At the GGA-PBE level, Ti2Nb3Mo3 (Pmm2, No. 25) (+1.2% (010) biaxial strain) shows a mean atomic volume of 17 A^3/atom.
According to MACE-MPA-0 (machine-learned potential), MgCdZn4O6 (P2/m, No. 10) (-0.8% (001) biaxial strain) has a mean atomic volume of 11 A^3/atom.
At the PET-OMAD-S (machine-learned potential) level, half-Heusler TiCoAs (F-43m) shows a mean atomic volume of 14 A^3/atom.
According to PBE+D3(BJ), CrO3 (Ama2, No. 40) has a mean atomic volume of 15 A^3/atom. In experiments on it, the volume is 14.71 Å³/atom (diffraction).
According to PET-OMAD-S (machine-learned potential), IrAl3 (Pmm2, No. 25) has a mean atomic volume of 14 A^3/atom.
At the DFT-LDA level, zinc-blende BeSe (F-43m, No. 216) (-2% uniaxial strain parallel to [110]) shows a mean atomic volume of 16 A^3/atom.
According to GGA-PBEsol, BaSrZnAs2 (P3m1) has a mean atomic volume of 28 A^3/atom.
At the GGA-PBEsol level, Mn2Ni4AuSi (R-3m, No. 166) shows a mean atomic volume of 12 A^3/atom.
At the GGA-PBE level, pre-perovskite PbTiO3 (-1% uniaxial strain parallel to [001]) shows a mean atomic volume of 15 A^3/atom. Experiment gives unstrained PbTiO3 (I4/m) a volume of 14.65 Å³/atom (293 K, diffraction).
According to PBE+U, Rb2VOF4 (Cmcm, No. 63) has a mean atomic volume of 19 A^3/atom.
According to GGA-PBEsol, Co3IrSi4 (R3, No. 146) has a mean atomic volume of 11 A^3/atom.
According to GGA-PBEsol, Cd5S3Se2 (R3m) (+0.75% uniaxial strain along [0001]) has a mean atomic volume of 26 A^3/atom.
At the GGA-PBE level, ZnFe2Se4 (Fd-3m, No. 227) (AFM, alternating (001) planes) shows a mean atomic volume of 19 A^3/atom.
According to r2SCAN meta-GGA, niccolite (NiAs) (-2.4% (0001) biaxial strain) has a mean atomic volume of 14 A^3/atom. When unstrained NiAs (P63/mmc) is measured, the volume is 14.07 Å³/atom (diffraction).
At the PET-OMAD-S (machine-learned potential) level, InGa3N3As (P3m1, No. 156) shows a mean atomic volume of 15 A^3/atom.
At the GGA-PBE level, MgCr2Se4 (Fd-3m) (at 5 GPa) shows a mean atomic volume of 21 A^3/atom.
According to PET-OMat-S (machine-learned potential), ZrWGe2Si2 (C2, No. 5) has a mean atomic volume of 16 A^3/atom.
According to revTPSS, δ′-Ti2N (-2.4% (001) biaxial strain) has a mean atomic volume of 12 A^3/atom. When unstrained Ti2N (I41/amd) is measured, the volume is 12.58 Å³/atom (diffraction).
According to GGA-PBEsol, Ge2HfN4 (Cc, No. 9) (+1.5% (100) biaxial strain) has a mean atomic volume of 12 A^3/atom.
According to GGA-PBE, YAlN2 (P3m1, No. 156) has a mean atomic volume of 14 A^3/atom.
According to rigid-ion Morse (force field), hematite (Fe2O3) (+1.5% (0001) biaxial strain) has a mean atomic volume of 10 A^3/atom. Measurements on unstrained Fe2O3 (R-3c) find a volume of 10.04 Å³/atom (diffraction).
At the PET-OMat-S (machine-learned potential) level, FeCo2Ni3 (C2/m, No. 12) shows a mean atomic volume of 11 A^3/atom.
At the MACE-MPA-0 (machine-learned potential) level, HfZr2TiO8 (C222) shows a mean atomic volume of 14 A^3/atom.
According to GFN1-xTB (tight binding), InGaN2 (R3m) (-2.4% biaxial strain in the (0001) plane) has a mean atomic volume of 14 A^3/atom.
At the PET-OMat-S (machine-learned potential) level, Co7NiSi8 (R3, No. 146) shows a mean atomic volume of 11 A^3/atom.
At the PBE+D3(BJ) level, WSeS (P-6m2) (-2.4% biaxial strain in the (0001) plane) shows a mean atomic volume of 18 A^3/atom.
At the PET-MAD-S 1.6 (machine-learned potential) level, Zr2Nb6C3N5 (P3m1, No. 156) (+1.5% (0001) biaxial strain) shows a mean atomic volume of 12 A^3/atom.
According to r2SCAN meta-GGA, β-NiZn (Pm-3m) (-1.2% uniaxial strain along [001]) has a mean atomic volume of 12 A^3/atom. Experiment gives unstrained NiZn (Pm-3m) a volume of 12.30 Å³/atom (diffraction).
At the PET-MAD-S 1.6+D3(BJ) (machine-learned potential) level, LaAlO3 (Imma, No. 74) shows a mean atomic volume of 11 A^3/atom. As measured, LaAlO3 (Pm-3m) has a volume of 11.08 Å³/atom (diffraction).
According to rev-vdW-DF2, TiMoTe4 (C2/m, No. 12) (-1% uniaxial strain parallel to [010]) has a mean atomic volume of 26 A^3/atom.
According to r2SCAN meta-GGA, Ti2CN (P4/mmm, No. 123) has a mean atomic volume of 10 A^3/atom.
At the GGA-PBE level, HfO2 (Pca21, No. 29) shows a mean atomic volume of 11 A^3/atom. Experimentally, HfO2 (P21/c) has a volume of 11.53 Å³/atom (diffraction).